Computed values

chalcopyrite AgGaTe2, rhenium-on-gallium substitution, substitution level 1/8 by SOGGA11-X => calculated widest DOS gap near the Fermi level EF 2.678 eV, calculated energy separation between the highest filled and lowest empty states 2.678 eV; vs measured: undoped AgGaTe2 (chalcopyrite, I-42d): band gap 1.31 eV (300 K, direct)
Mg2InSbO6 (R3, rhombohedral) by DD-PBE0 => calculated widest DOS gap near the Fermi level EF 5.067 eV, calculated energy separation between the highest filled and lowest empty states 5.067 eV
Ag2MnCl5 (P1), neutral Mn-on-Ag antisite (4-fold site), 32-atom cell by HSE03 (remark: doubtful) => calculated widest DOS gap near the Fermi level EF 1.261 eV
HfSn2Se6 (P-3m1, trigonal), neutral selenium on the tin site, 36-atom simulation cell by LDA => calculated widest DOS gap near the Fermi level EF 0.339 eV, calculated energy separation between the highest filled and lowest empty states 0.339 eV
ordered In0.25Ga0.625Al0.125P (P3m1, trigonal) by PBE0 => calculated widest DOS gap near the Fermi level EF 2.329 eV, calculated energy separation between the highest filled and lowest empty states 2.329 eV
ordered Cd0.25Hg0.25Zn0.5Se (P-42m, tetragonal), neutral selenium monovacancy, 32-atom simulation cell by HSE => calculated widest DOS gap near the Fermi level EF 1.994 eV, calculated energy separation between the highest filled and lowest empty states 1.994 eV
scheelite-type CaMoO4 (I41/a, tetragonal), palladium-on-calcium substitution, substitution level 1/4 by GW (G0W0 from HSE06) => calculated widest DOS gap near the Fermi level EF 4.001 eV, calculated energy separation between the highest filled and lowest empty states 4.001 eV; vs measured: undoped CaMoO4 (tetragonal scheelite, I41/a): band gap 3.79 eV (powder, UV-vis diffuse reflectance)
orthorhombic GeS (Pnma, orthorhombic), silicon-on-sulfur substitution, doped with 6.25% silicon by HSE (remark: doubtful) => calculated widest DOS gap near the Fermi level EF 0.662 eV; vs measured: undoped GeS (Pnma): band gap 1.77 eV (298 K)
In3Al3P5Sb (Cm, monoclinic) by r²SCAN => calculated widest DOS gap near the Fermi level EF 1.196 eV, calculated energy separation between the highest filled and lowest empty states 1.196 eV
ordered Sr0.5Ca0.5UO4 (P2/m, monoclinic), nitrogen-on-oxygen substitution (site 2 of 4), substitution level 1/16 by HSE (remark: doubtful) => calculated widest DOS gap near the Fermi level EF 1.740 eV
InS (Pnnm, orthorhombic), germanium-on-indium substitution, substitution level 1/16 by AM05 => calculated widest DOS gap near the Fermi level EF 0.688 eV, calculated energy separation between the highest filled and lowest empty states 0.000 eV; vs measured: undoped InS (Pnnm): band gap 1.9 eV (single crystal, 300 K, optical measurements)
hexagonal GeSb4Te7 (P-3m1, trigonal), boron-on-antimony substitution (site 2 of 2), substitution level 1/12 by HSE => calculated widest DOS gap near the Fermi level EF 0.457 eV, calculated energy separation between the highest filled and lowest empty states 0.457 eV; vs measured: GeSb4Te7 (amorphous): optical gap 0.5 eV (film, optical transmission)